DFT results

PBEsol run on HfZrTi2P2 (I4mm) finished: volume per atom = 16 Å3/atom
WC run on Ba₂CdF₆ (Immm) finished: volume per atom = 17 Å3/atom
HSE12 run on NaLaVO4 (P4/nmm) (remark: not the ground state) finished: volume per atom = 13 Å3/atom
r²SCAN run on 2H-zinc sulfide, +1.5% uniaxial strain along [1-100] finished: volume per atom = 20 Å3/atom [lab value: unstrained ZnS (P63mc): volume = 19.81 Å³/atom (diffraction)]